Computed values

Calculations on tetragonal ordered Ga₀.₈Al₀.₂P (I-4, no. 82) with MACE-MPA-0 (machine-learned potential) yield a G_H of 41.81 GPa, an E_Hill of 107.4 GPa, a C11 of 130.9 GPa, a C12 of 55.18 GPa, a C13 of 63.57 GPa and a C33 of 122.0 GPa.
With SevenNet-0 (machine-learned potential), we obtain for trigonal ordered Hg₀.₂₅Mg₀.₇₅S (P3m1, no. 156) a G_H of 18.27 GPa, an E_Hill of 48.93 GPa, a C11 of 77.69 GPa, a C12 of 42.08 GPa, a C13 of 35.55 GPa and a C33 of 75.22 GPa.
With r²SCAN, we obtain for orthorhombic BaZrTe₃ (Pnma, no. 62) a G_H of 19.48 GPa, an E_Hill of 49.32 GPa, a ν_H of 0.266, an aggregate compressional wave velocity V_P of 3.214 km/s and a v_t (polycrystal) of 1.815 km/s.
With SevenNet-l3i5 (machine-learned potential), we obtain for monoclinic ordered Sn₀.₅Ge₀.₂₅Si₀.₂₅O₂ (Pm, no. 6) a G_H of 108.8 GPa, an E_Hill of 276.8 GPa, a ν_H of 0.272, an aggregate compressional wave velocity V_P of 7.576 km/s, a v_t (polycrystal) of 4.238 km/s and a Debye temperature from elastic wave velocities of 638.4 K.
With GGA-PBEsol, we obtain for cubic perovskite SrZrO₃ (under 4.5 GPa pressure) a G_H of 100.0 GPa, an E_Hill of 254.0 GPa, a C11 of 382.8 GPa, a C12 of 84.41 GPa and a C44 of 76.16 GPa. Experiment gives SrZrO3 (perovskite, Pnma) a Young's modulus of 169.5 GPa (ceramic, pressureless sintered, nanoindentation).
With PET-OMat-S (machine-learned potential), we obtain for trigonal Zr₄BNS₂ (P-3m1, no. 164) a G_H of 97.39 GPa, an E_Hill of 240.8 GPa, a C11 of 256.2 GPa, a C12 of 90.50 GPa, a C13 of 97.75 GPa and a C33 of 287.9 GPa.
With GGA-PBEsol, we obtain for antifluorite Mg₂Ge a G_H of 43.92 GPa, an E_Hill of 103.1 GPa, a C11 of 112.4 GPa, a C12 of 22.72 GPa, a C44 of 43.31 GPa and a ν_H of 0.173. Experiment gives it a shear modulus of 46.9 GPa (single crystal, isotropic average of measured single-crystal elastic constants), a C11 of 117.9 GPa, a C12 of 23 GPa (sound velocities) and a C44 of 46.5 GPa.
Calculations on tetragonal ordered Sr₀.₅Ca₀.₅ZrO₃ (P4/mmm, no. 123) with rigid-ion Morse (force field) yield a G_H of 98.66 GPa, an E_Hill of 251.0 GPa, a C11 of 415.0 GPa, a C12 of 68.60 GPa, a C13 of 67.56 GPa and a C33 of 415.5 GPa.
Calculations on CaSnMoO6 (P312) with MACE-MPA-0 (machine-learned potential) yield a G_H of 42.97 GPa, an E_Hill of 112.0 GPa, a C11 of 218.6 GPa, a C12 of 111.1 GPa, a C13 of 53.70 GPa and a C33 of 91.89 GPa.
Calculations on tetragonal ordered Cd₀.₈Mg₀.₂Se (I-4m2, no. 119) with PET-MAD-S 1.6 (machine-learned potential) yield a G_H of 16.15 GPa, an E_Hill of 43.56 GPa, a C11 of 74.20 GPa, a C12 of 28.48 GPa, a C13 of 41.80 GPa and a C33 of 59.26 GPa.
With GGA-PBEsol, we obtain for tetragonal AgIn₃As₂Se₂ (P-4m2, no. 115) (remark: doubtful) a G_H of 17.79 GPa, an E_Hill of 48.17 GPa, a C11 of 84.70 GPa, a C12 of 34.41 GPa, a C13 of 46.27 GPa and a C33 of 70.42 GPa.
With GGA-PBEsol, we obtain for rhombohedral ordered In₀.₅Al₁.₅O₃ (R-3, no. 148) (constrained to the GaAl₃O₆ lattice) a G_H of 127.3 GPa, an E_Hill of 326.8 GPa, a C11 of 509.8 GPa, a C12 of 197.7 GPa and a C13 of 126.8 GPa.
With PET-OMat-S (machine-learned potential), we obtain for tetragonal CsPtGe₃ (I4mm, no. 107) a G_H of 20.53 GPa, an E_Hill of 50.07 GPa, a C11 of 81.52 GPa, a C12 of 39.60 GPa, a C13 of 23.79 GPa and a C33 of 20.20 GPa.
Calculations on trigonal AuCuInBi (P3m1, no. 156) with PET-OMat-S (machine-learned potential) yield a G_H of 18.08 GPa, an E_Hill of 49.92 GPa, a C11 of 88.52 GPa, a C12 of 66.02 GPa, a C13 of 53.47 GPa and a C33 of 105.0 GPa.
With MACE-MPA-0 (machine-learned potential), we obtain for BeZn5S5Te (P3m1) a G_H of 31.10 GPa, an E_Hill of 80.81 GPa, a C11 of 113.4 GPa, a C12 of 51.71 GPa, a C13 of 36.40 GPa and a C33 of 127.3 GPa.
With PET-MAD-S 1.6 (machine-learned potential), we obtain for fluorite-type PtAl₂ (Fm-3m, no. 225) a G_H of 33.26 GPa, an E_Hill of 91.74 GPa, a C11 of 170.0 GPa, a C12 of 104.6 GPa and a C44 of 33.64 GPa.